Task: estimate the PBEsol result for K3Cl2Br (P-6m2) (P-6m2 ordering, 19% unlike pairs) (remark: doubtful: it includes the strain energy of another functional's geometry).
Answer: configurational energy relative to the ordered P-6m2 structure containing 38% unlike pairs -1.426 meV per atom

Q: What does HSE06@PBE give for Cs2SnI6 double perovskite (uniaxial strain ∥ [111]: -2.25%)?
A: The calculated band gap is 0.92 eV.

Task: estimate the PBEsol result for Pt3PdGe2Si2 (Pm).
Answer: calculated band gap 0.00 eV

Q: What does PET-OMAD-S (machine-learned potential) give for TaNbCN (Cm) (3 GPa)?
A: The volume is 10.8 Å³/atom.

Task: estimate the PET-OMat-S (machine-learned potential) result for ordered W0.5Mo0.5O3 (P4/nmm) (+1.5% (001) biaxial strain).
Answer: strain-induced change in total energy 8.334 meV per atom and half-trace of the in-plane stress tensor (compression negative) 6.152 GPa

Q: What does PBEsol give for a freestanding sheet of HfNbMoS6?
A: The average distance from each atom to its closest neighbor is 2.443 angstrom, the thickness t measured between outermost atomic centres is 3.056 angstrom, the a-axis lattice constant is 5.804 angstrom and the average of the 6 shortest interatomic distances from the Nb site is 2.462 angstrom.

Task: estimate the rigid-ion Morse (force field) result for Ba2TiSnO6 (Pmm2) (+1.2% (100) biaxial strain) (remark: doubtful).
Answer: strain-induced change in total energy 3.047 meV per atom and half-trace of the in-plane stress tensor (compression negative) 2.962 GPa

Q: What does PBEsol give for WNbO4 (Cmmm) (uniaxial strain ∥ [010]: -1.5%, transverse dimensions constant)?
A: The average distance from each atom to its closest neighbor is 1.973 angstrom, the minimum first-shell coordination distance d_min of O is 1.952 angstrom and the first-shell O bond distance (max.) is 2.062 angstrom.

Task: estimate the PBEsol result for CoNiSi4 (R-3m) (+2% (0001) biaxial strain) (remark: doubtful).
Answer: strain component in the direction normal to (0001) -1.184 %

Q: What does PBEsol+SOC give for TiO2 (P4_2/nmc)?
A: The calculated band gap is 2.41 eV.
In the lab, TiO2 (anatase, I41/amd) shows a band gap of 3.2 eV (bulk value).

Task: estimate the PBEsol result for ordered Ge0.25Sn0.5Si0.25O2 (Cmm2).
Answer: electron band mass 0.23 m_e

Task: estimate the PBEsol result for SiGe (Cm) (-2% biaxial strain in the (010) plane).
Answer: half-trace of the in-plane stress tensor (compression negative) -3.812 GPa

Q: What does PBEsol give for Sb2O3 (P-42_1c) (remark: doubtful)?
A: The calculated minimum direct energy gap is 1.719 eV.
As measured, Sb2O3 (Pccn) has a band gap of 3.32 eV (powder, UV-Vis diffuse reflectance).

Q: What does PET-OMat-S (machine-learned potential) give for MgYAuPb (F-43m)?
A: The volume is 23.7 Å³/atom.

Q: What does r2SCAN give for NiPt (Pm-3m) (remark: doubtful: it includes the strain energy of another functional's geometry)?
A: The energy relative to the P4/mmm phase is 127.0 meV per atom.

Task: estimate the PBE result for ordered PbZr0.5Ti0.5O3 (P4mm) (uniaxial strain ∥ [110]: +0.75%).
Answer: a-axis lattice constant 5.688 angstrom, c 4.414 angstrom, crystal density 7.551 g/cm3, average distance from each atom to its closest neighbor 2.046 angstrom, minimum first-shell coordination distance d_min of Zr 1.970 angstrom and first-shell Zr bond distance (max.) 2.116 angstrom

Task: estimate the WC result for orthorhombic PbCl2 (remark: doubtful: the k-points may have missed a band edge, or a crossing of bands).
Answer: electron band mass 0.74 m_e

Q: What does PET-OMat-S (machine-learned potential) give for CrW2CN2 (Amm2) (remark: without LO-TO splitting)?
A: The highest optical phonon frequency at Γ is 678 cm-1.

Q: What does r2SCAN give for a freestanding sheet of YCl3 (under an in-plane biaxial strain of +1.5%)?
A: The ionization potential (IP) is 8.78 eV.

Q: What does PBEsol give for cubic In2Ge2O7 (4.5 GPa)?
A: The lowest zone-centre optic mode frequency (negative when imaginary) is 66.28 cm-1, the ε∞ (isotropic average) is 4.646, the polarization-averaged long-wavelength refractive index is 2.156 and the birefringence Δn (ne − no) is 0.000.

Q: What does r2SCAN give for PtSn4-type IrSn4 (+0.75% (001) biaxial strain)?
A: The average DOS within approximately ±0.2 eV of the Fermi level is 0.356 states/eV per atom and the half-trace of the in-plane stress tensor (compression negative) is 1.198 GPa.

Q: What does PBEsol give for Lu4PtCd (F-43m)?
A: The calculated band gap is 0.00 eV.

Q: What does PBEsol give for Heusler FeCo2In (uniaxial strain ∥ [111]: +1%)?
A: The magnetic moment per atom is 1.27 Bohr magnetons per atom.

Task: estimate the r2SCAN result for SnSi4Ge11 (Pm) (+2% biaxial strain in the (010) plane, other dimensions held).
Answer: average distance from each atom to its closest neighbor 2.450 angstrom, minimum first-shell coordination distance d_min of Si 2.355 angstrom and first-shell Si bond distance (max.) 2.597 angstrom

Q: What does PBE give for ordered Hf0.5Zr0.5SiO4 (I-4m2) (+0.5% (110) biaxial strain) (remark: doubtful)?
A: The electron band mass is 1.97 m_e.

Q: What does LDA give for ScInAl2O6 (P-3m1) (3 GPa)?
A: The electron band mass is 0.46 m_e.

Task: estimate the r2SCAN result for AuInSe2 (P3m1) (remark: doubtful: it includes the strain energy of another functional's geometry).
Answer: E_f -0.33 eV/atom

Task: estimate the LDA result for In2SbBi (P4mm).
Answer: average DOS within approximately ±0.2 eV of the Fermi level 0.277 states/eV per atom and average Fermi velocity 6.495 10⁵ m/s

Task: estimate the LDA result for cuprite (Cu2O) (uniaxial strain ∥ [111]: +3%).
Answer: volume 12.2 Å³/atom
As measured, unstrained Cu2O (Pn-3m) has a volume of 12.97 Å³/atom (diffraction).

Q: What does r2SCAN give for tetragonal Ruddlesden-Popper Sr3Hf2O7 (I4/mmm) (at 6 GPa)?
A: The a-axis lattice constant is 4.047 angstrom, the c is 20.62 angstrom, the crystal density is 7.195 g/cm3, the average distance from each atom to its closest neighbor is 2.157 angstrom, the minimum first-shell coordination distance d_min of Hf is 2.024 angstrom and the first-shell Hf bond distance (max.) is 2.054 angstrom.

Q: What does PET-OMat-S (machine-learned potential) give for ordered HfGe0.5Si0.5S (P-4m2) (remark: without LO-TO splitting)?
A: The highest optical phonon frequency at Γ is 317 cm-1.

Task: estimate the MACE-MPA-0 (machine-learned potential) result for AlNbO4 (Cmmm) (+0.8% (010) biaxial strain).
Answer: volume 10.8 Å³/atom